Volume, by material and method

Na2CaP4O12 (P4/nbm). Calculations give 12.12 Å³/atom with DFT-r2SCAN and 12.29 Å³/atom with PBE0. Measurements give 11.83 Å³/atom (diffraction).

fluorite PrO2 (Fm-3m). Calculations give 15.6 Å³/atom with PET-OMat-S (machine-learned potential), 13.17 Å³/atom with DFT-r2SCAN, 13.41 Å³/atom with PBEsol+U and 12.81 Å³/atom with DFT-PBEsol. Experiment gives 13.08 Å³/atom (diffraction).

GdBi2O4Br (P4/mmm). Calculations give 17.66 Å³/atom with DFT-HSE06, 17.7 Å³/atom with DFT-r2SCAN, 18.22 Å³/atom with DFT-PBE, 18.1 Å³/atom with MACE-MPA-0 (machine-learned potential) and 17.36 Å³/atom with r²SCAN+rVV10. Measurements give 17.40 Å³/atom (diffraction).

bassanite (Ca2(SO4)2·H2O) (C2). Calculations give 11.68 Å³/atom with DFT-r2SCAN. Measurements give 11.76 Å³/atom (diffraction), 11.73 Å³/atom (diffraction) and 11.73 Å³/atom (diffraction).

Fe3Ge2O8 (P21/c). Calculations give 11.19 Å³/atom with r²SCAN+U. Measurements give 11.06 Å³/atom (diffraction).

SrCaGe (Pnma). Calculations give 29.91 Å³/atom with HSEsol, 31.02 Å³/atom with DFT-PBE, 30.52 Å³/atom with DFT-r2SCAN, 29.5 Å³/atom with PET-OMAD-S (machine-learned potential), 29.68 Å³/atom with vdW-DF-C09, 29.67 Å³/atom with DFT-PBEsol, 30.41 Å³/atom with PET-MAD-S 1.6 (machine-learned potential) and 30.9 Å³/atom with DFT-HSE06. Measurements give 30.77 Å³/atom (diffraction).

C7H7BBr2O4 (P-1). Calculations give 11.89 Å³/atom with r²SCAN+rVV10. In the lab it is 12.70 Å³/atom (293 K, diffraction).

GdPt2Si2 (P4/nmm). Calculations give 17.33 Å³/atom with DFT-r2SCAN, 17.04 Å³/atom with DFT-PBEsol, 17.17 Å³/atom with r²SCAN+rVV10, 17.62 Å³/atom with DFT-PBE, 17.62 Å³/atom with MACE-MPA-0 (machine-learned potential) and 17.65 Å³/atom with PBE+U. In the lab it is 17.17 Å³/atom (diffraction).

Cs3AlP2 (P21/c). Calculations give 37.32 Å³/atom with r²SCAN+rVV10. Measurements give 37.80 Å³/atom (diffraction).

scheelite-type RbIO4. Calculations give 19 Å³/atom with rev-vdW-DF2, 21.07 Å³/atom with MACE-MPA-0 (machine-learned potential), 19.75 Å³/atom with DFT-HSE06, 20.71 Å³/atom with DFT-PBE, 20.7 Å³/atom with SevenNet-0 (machine-learned potential), 19.2 Å³/atom with DFT-PBEsol, 19.05 Å³/atom with DFT-r2SCAN and 19.8 Å³/atom with PBE0. In the lab it is 19.04 Å³/atom (diffraction).

Gd2Cu(SeO3)4 (P21/c). Calculations give 14.72 Å³/atom with r²SCAN+U and 14.71 Å³/atom with DFT-r2SCAN. Measurements give 14.70 Å³/atom (diffraction).

BaLa2In2O7 (P42/mnm). Calculations give 15.3 Å³/atom with DFT-r2SCAN and 15.21 Å³/atom with DFT-HSE06. Experiment gives 15.18 Å³/atom (diffraction).

C14H12Cl6Si2 (P-1). Calculations give 13.62 Å³/atom with HSE06+D3, 12.99 Å³/atom with r²SCAN+rVV10, 13.17 Å³/atom with r²SCAN+D3(BJ) and 13.27 Å³/atom with PET-OMat-S+D3(BJ) (machine-learned potential). Experiment gives 13.78 Å³/atom (293 K, diffraction).

NH4K5Zn4Sn5S17 (I-4m2). Calculations give 24.76 Å³/atom with r²SCAN+rVV10. Experiment gives 25.66 Å³/atom (293 K, diffraction).

cubic Laves phase PuPt2. Calculations give 18.29 Å³/atom with DFT-PBEsol, 18.81 Å³/atom with HSE12, 18.85 Å³/atom with DFT-HSE06, 19.07 Å³/atom with PET-OMat-S (machine-learned potential), 19.04 Å³/atom with DFT-r2SCAN, 19.19 Å³/atom with DFT-PBE, 19.31 Å³/atom with MACE-MPA-0 (machine-learned potential) and 17.87 Å³/atom with DFT (LDA). In the lab it is 18.53 Å³/atom (diffraction).

Tb(SO4)F·H2O (P21/c). Calculations give 10.52 Å³/atom with DFT-r2SCAN. Measurements give 10.67 Å³/atom (293 K, diffraction).